First-principles data

When ZnCrO3 (R-3) is calculated with r²SCAN, the cell volume per atom is 9.8 A^3/atom.

We ran GGA-PBEsol on K2 P2 Pt1 (Cmcm) and found that its cell volume per atom is 25.8 A^3/atom.

We ran PET-OMat-S (machine-learned potential) on SnGeO2 (P21) and found that its cell volume per atom is 17.1 A^3/atom.

We ran rVV10 on SnMo2S5Se (Cm) and found that its cell volume per atom is 21.3 A^3/atom.

We ran LDA on titania(B) and found that its cell volume per atom is 11.6 A^3/atom. Experimentally, TiO2 (P42/mnm) has a volume of 10.41 Å³/atom (diffraction).

We ran HISS on CeAgGe (P63mc) and found that its cell volume per atom is 23.4 A^3/atom. Experimentally, CeAgGe (P63mc) has a volume of 22.98 Å³/atom (diffraction).

When Ga2 Li1 Na1 S4 (I-4) is calculated with GGA-PBEsol, the cell volume per atom is 21.4 A^3/atom.

When ordered Si0.5Ge0.25Sn0.25 (R3m) is calculated with GGA-PBEsol, the cell volume per atom is 23.9 A^3/atom.

We ran r²SCAN on monoclinic aluminium niobate (+1% (001) biaxial strain) and found that its cell volume per atom is 11.9 A^3/atom.

When Cs1 Cu1 Te1 (P21/m) is calculated with r²SCAN, the cell volume per atom is 42.5 A^3/atom.

When ZrNbVW (F-43m) is calculated with r2SCAN+D3(BJ), the cell volume per atom is 16.8 A^3/atom.

When Ba5Sb3P (Cmc21) is calculated with PET-OMAD-S (machine-learned potential), the cell volume per atom is 37.7 A^3/atom.